Computed values

formula; symmetry; case; method; remark; result; expt.
Cu1 Pd2 Sn4; #166; +5.4% shear strain between [0001] and [1-100]; WC; -; "electronic density of states near the Fermi level (within about 0.2 eV) 0.379 states/eV per atom; strain energy 7.408 meV atom⁻¹; τ 2.095 GPa"; -
Cu3 N1; #221; +2.4% biaxial strain in the (110) plane; rev-vdW-DF2; -; average volume per atom 14.4 A^3/atom; unstrained Cu3 N1 (Pm-3m): volume 13.87 Å³/atom (diffraction)
Cr4 Ga1 Pd1 S8; #216; -; DFT (PBEsol); -; "electronic density of states near the Fermi level (within about 0.4 eV) 0.449 states/eV per atom; spin polarisation in the vicinity of the Fermi level 62.84 %; shear modulus (VRH average) 14.78 GPa; modulus of elasticity (Hill average) 42.32 GPa; stiffness matrix element C11 109.7 GPa; stiffness matrix element C12 100.7 GPa"; -
Ga3AlN4; P3m1; +2.4% biaxial strain in the (0001) plane, other dimensions held; DD-r2SCANH; -; calculated energy gap 3.72 eV; Al0.25Ga0.75N (alloy, amorphous): optical gap 4.1 eV (film, from transmission cutoff near 300 nm, UV-visible transmission)
Al1 Cu2 Sr1; #166; -; DFT (PBEsol); -; lowest optical phonon frequency at Γ (imaginary shown as negative) 75.97 1/cm; -
Nb1 Pt4 Zn3; #139; -; RPA@r2SCAN; -; E_mix (ref. NbPt and ZnPt, both P4/mmm) 158.5 meV atom⁻¹; -
Ga1 Ni2 Ta1; #225; on the lattice of HfNi2Ga; DFT (PBEsol); -; "electronic density of states near the Fermi level (within about 0.2 eV) 0.572 states/eV per atom; average electron speed at the Fermi level 3.595 10⁵ m/s; largest on-site spin moment 0.000 Bohr magnetons"; -
Ag1 Co1 Mg2; #123; -; PET-OMAD-S (machine-learned potential); -; K_0 81 GPa; -
Ge1 Rh2 Zn1; #123; -; WC; -; "electronic density of states near the Fermi level (within about 0.2 eV) 0.380 states/eV per atom; average electron speed at the Fermi level 4.458 10⁵ m/s"; -
Ag1 Al1 S2; #156; +1% biaxial strain in the (10-10) plane; r2SCAN+D3(BJ); -; average volume per atom 18.2 A^3/atom; unstrained Ag1 Al1 S2 (P3m1): volume 18.14 Å³/atom (diffraction)
AsSeBr; P21/m; on the lattice of AsSeCl; rev-vdW-DF2; without LO-TO splitting; maximum zone-center phonon frequency (no LO-TO splitting) 260 1/cm; -
Cs2 F6 Na1 Rh1; #225; +4.5% biaxial strain in the (001) plane; DFT-LDA; -; "strain energy 15.57 meV atom⁻¹; mean biaxial stress (tension positive) 3.292 GPa"; -
Al1 Ta1 Ti1 W1; #216; -; DFT (r2SCAN); doubtful; average electron speed at the Fermi level 1.892 10⁵ m/s; -
Nb1 Ti3; #63; -; DFT (r2SCAN); -; average volume per atom 17.4 A^3/atom; -
MgPb2SnTe4; C2/m; -; PET-OMat-S (machine-learned potential); without LO-TO splitting; maximum zone-center phonon frequency (no LO-TO splitting) 169 1/cm; -
Cl6 K1 Rb2 Tl1; #148; -; DFT (PBEsol); -; "lowest optical phonon frequency at Γ (imaginary shown as negative) 44.81 1/cm; orientationally averaged electronic relative permittivity ε_r,∞ 2.831; long-wavelength refractive index n_∞ averaged over polarisation directions 1.683; double refraction (n_e − n_o) 0.028"; -
HfZrN2; R-3m; -; DFT (PBEsol); -; "basal-plane ρ_e-ph at 300 K 12.01 uOhm cm; phonon-induced electrical resistivity in the c direction at 300 K 14.07 uOhm cm; λ_e-ph 0.682; electron mean free path at 300 K 5.914 nm"; -
Ge1 Si1 Sn1; #164; +5.4% shear strain between [11-20] and [1-100]; AM05; -; "electronic density of states near the Fermi level (within about 0.2 eV) 0.074 states/eV per atom; strain energy 8.981 meV atom⁻¹; τ 2.026 GPa"; -
Cd1 In1 S1 Sb1; #160; -; mBJ; -; calculated smallest direct gap 0.611 eV; -
Ba2 F2 Mg1 Te2; #115; -; HLE17; doubtful; harmonic mean of the directional hole effective masses 1.484 m_0; -
Br1 P1 Te1; #156; -; PET-OMat-S+D3(BJ) (machine-learned potential); without LO-TO splitting; maximum zone-center phonon frequency (no LO-TO splitting) 326 1/cm; -
As1 F6 Tl1; #148; -; DFT (r2SCAN); without LO-TO splitting; maximum zone-center phonon frequency (no LO-TO splitting) 666 1/cm; -
Ca1 O3 Sr2; #164; -; QSGW; -; calculated energy gap 6.70 eV; -
RbCsPb2As2; C2/m; -; DFT (PBEsol); doubtful: it relaxed to a cell whose proportions differ from the given one's by over 8%; K_0 25 GPa; -